DFT results

We ran PBE on VPt₃ (space group Pm3̄m) (-1% (111) biaxial strain) and found that its lattice constant a is 3.900 Å, its density is 17.81 g/cm³, its mean distance to the nearest neighbour is 2.742 Å, its shortest distance from Pt to its first shell of neighbours is 2.742 Å, its longest distance from Pt to its first shell of neighbours is 2.774 Å and its strain normal to the (111) plane is 0.729 %. When unstrained VPt3 (Pm-3m) is measured, a = 3.87 Å (diffraction). We ran PBEsol on SnWO₅ (space group I4mm) (at 2 GPa) and found that its lattice constant a is 5.274 Å, its lattice constant c is 9.160 Å, its density is 4.986 g/cm³, its mean distance to the nearest neighbour is 1.846 Å, its shortest distance from Sn to its first shell of neighbours is 1.969 Å and its longest distance from Sn to its first shell of neighbours is 1.988 Å. When Gd₂Co₁₇C₃ (space group R3̄m) is calculated with PBE+U, the lattice constant a is 8.569 Å and the lattice constant c is 12.21 Å. We ran PBEsol on HfZnO₃ (space group R32) (+0.75% strain applied along the [0001] axis) and found that its lattice constant a is 5.245 Å, its lattice constant c is 14.63 Å, its density is 8.341 g/cm³, its mean distance to the nearest neighbour is 2.024 Å, its shortest distance from Hf to its first shell of neighbours is 2.030 Å and its longest distance from Hf to its first shell of neighbours is 2.161 Å. When delafossite AgAlO2 (space group R-3m) (-1.2% uniaxial strain along [0001]) is calculated with PBEsol, the lattice constant a is 2.889 Å, the lattice constant c is 18.05 Å, the density is 6.370 g/cm³, the mean distance to the nearest neighbour is 1.954 Å, the shortest distance from Al to its first shell of neighbours is 1.916 Å and the longest distance from Al to its first shell of neighbours is 1.916 Å. Measurements on unstrained AgAlO2 (R-3m) find a = 2.89, c = 18.27 Å. We ran PBEsol on ordered In₀.₄Ga₀.₆As (space group R3m) and found that its lattice constant a is 4.123 Å, its lattice constant c is 50.65 Å, its density is 5.434 g/cm³, its mean distance to the nearest neighbour is 2.484 Å, its shortest distance from In to its first shell of neighbours is 2.578 Å and its longest distance from In to its first shell of neighbours is 2.631 Å. We ran PBE on WGeSi (space group I4mm) and found that its lattice constant a is 3.287 Å, its lattice constant c is 8.083 Å, its density is 10.82 g/cm³ and its mean distance to the nearest neighbour is 2.647 Å. When NaLiNbO2 (space group P3m1) (at 2.5 GPa) is calculated with PBE, the lattice constant a is 2.916 Å, the lattice constant c is 8.428 Å, the density is 4.141 g/cm³, the mean distance to the nearest neighbour is 2.108 Å, the shortest distance from O to its first shell of neighbours is 1.946 Å and the longest distance from O to its first shell of neighbours is 2.298 Å. When ordered Zr₀.₂Ti₀.₈N (space group Immm) (at 3 GPa) is calculated with PBEsol, the lattice constant a is 3.012 Å, the lattice constant b is 4.280 Å, the lattice constant c is 15.11 Å, the density is 6.012 g/cm³, the mean distance to the nearest neighbour is 2.102 Å and the shortest distance from Ti to its first shell of neighbours is 2.088 Å. When Gd2Ag2Ge3 (space group P21/m) is calculated with PBE+U, the lattice constant a is 4.391 Å, the lattice constant b is 7.174 Å, the lattice constant c is 9.640 Å and the β of the conventional cell is 103.1 °. When Na₈InHg₃Pb₄ (space group P6̄m2) (-1.5% (0001) biaxial strain) is calculated with PBE, the lattice constant a is 5.175 Å, the lattice constant c is 20.50 Å, the density is 6.038 g/cm³, the mean distance to the nearest neighbour is 3.183 Å, the shortest distance from Hg to its first shell of neighbours is 2.988 Å and the longest distance from Hg to its first shell of neighbours is 3.662 Å. When HfSn₃Se₈ (space group P4̄m2) (at 8 GPa) is calculated with PBE+D3(BJ), the lattice constant a is 4.404 Å, the lattice constant c is 14.20 Å, the density is 7.033 g/cm³, the mean distance to the nearest neighbour is 2.585 Å, the shortest distance from Se to its first shell of neighbours is 2.537 Å and the longest distance from Se to its first shell of neighbours is 2.619 Å. When WAg (space group Cmmm) (at 7.5 GPa) is calculated with PBEsol, the lattice constant a is 3.094 Å, the lattice constant b is 4.263 Å, the lattice constant c is 4.705 Å, the density is 15.61 g/cm³, the mean distance to the nearest neighbour is 2.634 Å and the shortest distance from W to its first shell of neighbours is 2.634 Å. When hexagonal WSi2 (space group P6222) (+1% biaxial strain in the (11-20) plane) is calculated with r2SCAN, the lattice constant a is 4.610 Å, the lattice constant c is 6.679 Å, the density is 9.800 g/cm³, the mean distance to the nearest neighbour is 2.583 Å, the shortest distance from W to its first shell of neighbours is 2.595 Å and the longest distance from W to its first shell of neighbours is 2.698 Å. Measurements on unstrained WSi2 (CrSi2 type (C40), P6222) find a density of 10.12 g/cm³ (X-ray density). Measurements on unstrained WSi2 (CrSi2 type, hexagonal, P6222) find a = 4.614, c = 6.414 Å (300 K). We ran PBEsol on Ge₃Si₁₁ (space group R3m) (-1% strain applied along the [0001] axis) and found that its lattice constant a is 3.883 Å, its lattice constant c is 65.71 Å, its density is 3.059 g/cm³, its mean distance to the nearest neighbour is 2.351 Å, its shortest distance from Ge to its first shell of neighbours is 2.378 Å and its longest distance from Ge to its first shell of neighbours is 2.430 Å. We ran LDA on alpha-cristobalite SiO₂ and found that its lattice constant a is 4.957 Å, its lattice constant c is 6.885 Å, its density is 2.359 g/cm³, its mean distance to the nearest neighbour is 1.613 Å, its shortest distance from Si to its first shell of neighbours is 1.613 Å and its longest distance from Si to its first shell of neighbours is 1.614 Å. Experimentally, it has a = 4.97, c = 6.93 Å (low cristobalite) and a density of 2.26 g/cm³ (cristobalite, X-ray density, phase in fly ash sintered at 1200 C, X-ray diffraction). When EuScMn4P4 (space group P2/m) is calculated with PBEsol, the lattice constant a is 6.388 Å, the lattice constant b is 3.736 Å, the lattice constant c is 6.446 Å, the density is 5.835 g/cm³, the mean distance to the nearest neighbour is 2.334 Å and the β of the conventional cell is 90.08 °. When AlB₅N₆ (space group Cm) (at 8 GPa) is calculated with LDA, the lattice constant a is 13.71 Å, the lattice constant b is 2.595 Å, the lattice constant c is 4.269 Å, the density is 3.609 g/cm³, the mean distance to the nearest neighbour is 1.557 Å and the shortest distance from N to its first shell of neighbours is 1.480 Å. We ran PBEsol on ordered Sc₀.₇₅Al₀.₂₅N (space group R3̄m) (-0.8% strain applied along the [0001] axis) and found that its lattice constant a is 3.104 Å, its lattice constant c is 59.93 Å, its density is 4.340 g/cm³, its mean distance to the nearest neighbour is 2.173 Å, its shortest distance from Al to its first shell of neighbours is 2.110 Å and its longest distance from Al to its first shell of neighbours is 2.112 Å. When bcc Nb (at 4 GPa) is calculated with PBE, the lattice constant a is 3.281 Å, the density is 8.733 g/cm³, the mean distance to the nearest neighbour is 2.842 Å, the shortest distance from Nb to its first shell of neighbours is 2.842 Å, the longest distance from Nb to its first shell of neighbours is 2.842 Å and the change in volume is -2.185 %. When Nb (cubic, Im-3m) at ambient pressure is measured, a = 3.301 Å and the density is 8.57 g/cm³ (298 K). When Gd2Co9C6 (space group P6/mmm) is calculated with PBE+U, the lattice constant a is 5.013 Å and the lattice constant c is 8.246 Å. We ran r2SCAN on ZrSiC₂ (space group P3m1) (-0.8% (0001) biaxial strain) and found that its lattice constant a is 3.284 Å, its lattice constant c is 16.92 Å, its density is 4.519 g/cm³, its mean distance to the nearest neighbour is 1.981 Å, its shortest distance from C to its first shell of neighbours is 1.881 Å and its longest distance from C to its first shell of neighbours is 2.212 Å. When 18R-ZnS (space group R3m) is calculated with PBE, the lattice constant a is 3.849 Å, the lattice constant c is 56.65 Å, the density is 4.007 g/cm³, the mean distance to the nearest neighbour is 2.358 Å, the shortest distance from S to its first shell of neighbours is 2.357 Å and the longest distance from S to its first shell of neighbours is 2.362 Å. In the lab, it shows a = 3.82, c = 65.52 Å (21R). In the lab, ZnS (wurtzite, P63mc) shows a density of 4.09 g/cm³ (natural mineral). We ran PBE on ordered Ta₀.₂₅Nb₀.₇₅Co₂ (space group R3m) (+0.8% strain applied along the [0001] axis) and found that its lattice constant a is 4.742 Å, its lattice constant c is 23.46 Å, its density is 10.15 g/cm³, its mean distance to the nearest neighbour is 2.501 Å, its shortest distance from Co to its first shell of neighbours is 2.359 Å and its longest distance from Co to its first shell of neighbours is 2.392 Å. When NbSnS₄ (space group P2/m) is calculated with PBE+D3(BJ), the lattice constant a is 5.582 Å, the lattice constant b is 3.497 Å, the lattice constant c is 6.448 Å, the density is 4.483 g/cm³, the mean distance to the nearest neighbour is 2.492 Å and the β of the conventional cell is 90.70 °. When TiO₂ (space group P6₂22) (at 6 GPa) is calculated with PBE, the lattice constant a is 5.571 Å, the lattice constant c is 6.259 Å, the density is 2.365 g/cm³ and the mean distance to the nearest neighbour is 1.794 Å. In the lab, TiO2 (rutile, P42/mnm) at ambient pressure shows a density of 4.25 g/cm³. When Ta₂NbWMo₂ (space group Cmm2) (-1% (100) biaxial strain) is calculated with r2SCAN, the lattice constant a is 3.251 Å, the lattice constant b is 4.576 Å, the lattice constant c is 13.34 Å, the density is 13.90 g/cm³, the mean distance to the nearest neighbour is 2.749 Å and the shortest distance from Nb to its first shell of neighbours is 2.756 Å. When HfN (space group P6₃/mmc) is calculated with PBEsol, the lattice constant a is 3.131 Å, the lattice constant c is 5.399 Å, the density is 13.95 g/cm³, the mean distance to the nearest neighbour is 2.256 Å and the shortest distance from Hf to another atom is 2.256 Å. Experimentally, HfN (NaCl type, Fm-3m) has a density of 13.6 g/cm³. We ran PBE+D3(BJ) on NbPt₃S₆Se₂ (space group P2/m) and found that its lattice constant a is 5.165 Å, its lattice constant b is 3.567 Å, its lattice constant c is 12.19 Å, its density is 7.606 g/cm³, its mean distance to the nearest neighbour is 2.432 Å and its β of the conventional cell is 90.30 °. When BiNiPbO₅ (space group C2/m) is calculated with PBE+U, the lattice constant a is 11.48 Å, the lattice constant b is 5.783 Å, the lattice constant c is 6.845 Å and the β of the conventional cell is 96.50 °. When ordered Sn₀.₂Si₀.₈C (space group P3m1) is calculated with PBE, the lattice constant a is 3.193 Å, the lattice constant c is 13.14 Å, the density is 4.166 g/cm³, the mean distance to the nearest neighbour is 1.909 Å, the shortest distance from Si to its first shell of neighbours is 1.855 Å and the longest distance from Si to its first shell of neighbours is 1.945 Å. We ran rev-vdW-DF2 on Ge₂BiSbTe₅ (space group R3m) and found that its lattice constant a is 4.262 Å, its lattice constant c is 53.68 Å, its density is 6.572 g/cm³ and its mean distance to the nearest neighbour is 2.975 Å.